Simulation summary

We ran SevenNet-l3i5 (machine-learned potential) on γ''-Ni3Nb (I4/mmm) and found that its heat of formation is -0.3 eV atom⁻¹. Experimentally, Ni3Nb (Pmmn) has a formation enthalpy of -127.2 kJ/mol (powder, calorimetry).